orthorhombic Ta$_2$O$_5$ (space group Pmm2), under biaxial strain of -1.6% in the (001) plane | DFT-LDA | volume per atom 12 Å³ per atom; vs experiment: unstrained Ta2O5 (Pmmm): volume = 12.73 Å³/atom (diffraction)
AsI3 (space group R-3), -1.6% uniaxial strain along [1-100] | r2SCAN+D3(BJ) | volume per atom 38 Å³ per atom; vs experiment: unstrained AsI3 (R-3): volume = 40.19 Å³/atom (diffraction)
rhombohedral SiGe (space group R$\bar{3}$m) | GFN1-xTB (tight binding) | volume per atom 23 Å³ per atom
orthorhombic Pd$_3$AuCu$_4$ (space group Pmm2), uniaxial strain ∥ [001]: -1% | DFT (PBEsol) | volume per atom 13 Å³ per atom
Ge5S2SeTe2 (space group I4mm) | DFT (PBE) | volume per atom 24 Å³ per atom
rhombohedral AgTaO$_3$ (space group R$\bar{3}$c), uniaxial strain ∥ [0001]: +0.75% | revTPSS | volume per atom 12 Å³ per atom; vs experiment: unstrained AgTaO3 (R3c): volume = 12.10 Å³/atom (diffraction)
tetragonal PtHg$_2$ (space group P4/mmm), uniaxial strain ∥ [110]: -3% | r2SCAN meta-GGA | volume per atom 22 Å³ per atom; vs experiment: unstrained PtHg2 (P4/mmm): volume = 21.33 Å³/atom (diffraction)
monoclinic In$_4$N$_3$F$_3$ (space group C2) | SevenNet-0 (machine-learned potential) | volume per atom 14 Å³ per atom